First-principles data

Task: estimate the SevenNet-0 (machine-learned potential) result for rutile HfO$_{2}$.
Answer: bulk modulus 195 GPa
In the lab, HfO2 (PbCl2 type, Pnma) shows a bulk modulus of 340 GPa.

Task: estimate the PET-OMAD-S (machine-learned potential) result for hexagonal close-packed Sr.
Answer: bulk modulus 12 GPa
In experiments on Sr (Fm-3m), the bulk modulus is 12.1 GPa.

Q: What does PW91 give for VTaC$_{2}$ [P4/mmm, #123]?
A: The bulk modulus is 313 GPa.

Task: estimate the DFT (PBEsol) result for RbGaTe2 [P63/mmc].
Answer: bulk modulus 32 GPa

Q: What does GFN1-xTB (tight binding) give for Ga4AlP5 [I-4]?
A: The bulk modulus is 69 GPa.

Task: estimate the PET-OMat-S (machine-learned potential) result for HfMoN [Pm, #6].
Answer: bulk modulus 223 GPa

Task: estimate the PET-MAD-S 1.6 (machine-learned potential) result for CaPbF$_{4}$ [R-3m, #166].
Answer: bulk modulus 78 GPa

Task: estimate the PET-OMAD-S (machine-learned potential) result for TiIn [P4/mmm, #123].
Answer: bulk modulus 98 GPa

Q: What does PET-OMAD-S+D3(BJ) (machine-learned potential) give for In$_{2}$GaAl$_{3}$N$_{6}$ [P3m1, #156]?
A: The bulk modulus is 232 GPa.

Q: What does DFT-LDA give for 1T-PtSSe?
A: The bulk modulus is 82 GPa.

Q: What does optB88-vdW give for t-Te?
A: The bulk modulus is 27 GPa.
In experiments on it, the bulk modulus is 23.02 GPa (hexagonal).

Task: estimate the PET-OMat-S (machine-learned potential) result for ordered MgGe$_{0.5}$Si$_{0.5}$N$_{2}$ [P2$_{1}$, #4].
Answer: bulk modulus 156 GPa

Q: What does PET-OMAD-S (machine-learned potential) give for PtAgPb [Imma] (remark: doubtful: it relaxed to a cell whose proportions differ from the given one's by over 8%)?
A: The bulk modulus is 95 GPa.

Q: What does PET-OMat-S (machine-learned potential) give for perovskite RbMnF$_{3}$?
A: The bulk modulus is 60 GPa.
When RbMnF3 (Pm-3m) is measured, the bulk modulus is 67.5 GPa (perovskite, 300 K, adiabatic, ultrasonic pulse).

Task: estimate the MACE-MPA-0 (machine-learned potential) result for Ba$_{2}$ZrPbO$_{6}$ [P4/mmm, #123].
Answer: bulk modulus 119 GPa

Task: estimate the r²SCAN+rVV10 result for H4NBr [P-43m].
Answer: bulk modulus 25 GPa
When H4NBr (solid, Pm-3m) is measured, the bulk modulus is 16.7 GPa (single crystal, 280 K, from single-crystal elastic constants, cubic).

Task: estimate the SevenNet-0 (machine-learned potential) result for Mn2ZrTiO6 [R3].
Answer: bulk modulus 140 GPa

Q: What does DFT-LDA give for V [Im-3m, #229]?
A: The bulk modulus is 210 GPa.
In the lab, V (Im-3m) shows a bulk modulus of 161.9 GPa (bcc).

Task: estimate the optB88-vdW result for HfSnS$_{4}$ [P-3m1, #164] (on the lattice of HfSnSe4).
Answer: bulk modulus 14 GPa

Task: estimate the MACE-MPA-0 (machine-learned potential) result for SnSi11 [Cm].
Answer: bulk modulus 85 GPa

Task: estimate the MACE-MPA-0 (machine-learned potential) result for ordered InP$_{0.6}$Sb$_{0.4}$ [Cm, #8].
Answer: bulk modulus 53 GPa

Q: What does r2SCAN meta-GGA give for CaMg$_{2}$Sb$_{2}$ [P-3m1, #164]?
A: The bulk modulus is 44 GPa.

Q: What does PET-MAD-S 1.6 (machine-learned potential) give for ordered In$_{0.2}$Ga$_{0.4}$Al$_{0.4}$Sb [R3m, #160]?
A: The bulk modulus is 48 GPa.

Task: estimate the DFT (PBEsol) result for h-ScN.
Answer: bulk modulus 171 GPa
In experiments on ScN (Fm-3m), the bulk modulus is 221 GPa (powder, synchrotron XRD in a diamond anvil cell to 53.9 GPa).